Calculated properties

Formula	Symmetry	System	Functional	Average volume per atom [Å³/atom]	measured
tetragonal TiCo$_4$Ir$_3$	I4/mmm, No. 139	at 9 GPa	CHGNet 0.3.0 (machine-learned potential)	12.3	-
rock-salt YS	Fm-3m	-	PET-OMat-S (machine-learned potential)	21.1	volume = 20.65 Å³/atom (diffraction)
tetragonal SrAg$_2$Si$_2$	I4/mmm, No. 139	-1% biaxial strain in the (001) plane	r2SCAN	20.0	unstrained SrAg2Si2 (I4/mmm): volume = 20.11 Å³/atom (diffraction)
rhombohedral Li$_4$SrAs$_2$	R$\bar{3}$m, No. 166	-	r2SCAN	19.1	-
trigonal Co$_7$Ni$_2$Cu	P3m1, No. 156	-2.4% uniaxial strain along [0001]	CHGNet 0.3.0 (machine-learned potential)	10.8	-
hexagonal WTa$_3$Te$_8$	P$\bar{6}$m2, No. 187	at 4 GPa	r2SCAN+rVV10	24.9	-
PbZrO3	Pbam	-	PET-OMat-S (machine-learned potential)	14.7	volume = 14.27 Å³/atom (100 K, diffraction)
hexagonal Nb$_2$Cu	P6$_3$/mmc, No. 194	-	r2SCAN	16.0	-
B19 WIr	-	+2.4% uniaxial strain along [001]	HSE06	14.9	unstrained WIr (Pmma): volume = 14.78 Å³/atom (diffraction)
trigonal ZrMoSi$_2$C$_4$	P3m1, No. 156	P3m1 order with 20% unlike pairs	PBEsol	12.2	-
trigonal AgAlS$_2$	P3m1, No. 156	-0.5% uniaxial strain along [11-20]	PBEsol	17.8	unstrained AgAlS2 (P3m1): volume = 18.14 Å³/atom (diffraction)
trigonal La$_2$Pd$_6$In	P$\bar{3}$m1, No. 164	-	HSE06	20.2	-